Simulation summary

MS2 run on Cu₂O (space group Pn3̄m), +1% biaxial strain in the (001) plane finished: direction-averaged hole mass mh (harmonic mean) = 0.350 m₀ [measured: unstrained Cu2O (cuprite, Pn-3m): hole mass 0.58 m_e]
r2SCAN+D3(BJ) run on K₂BrCl (space group P4/mmm) finished: direction-averaged hole mass mh (harmonic mean) = 1.459 m₀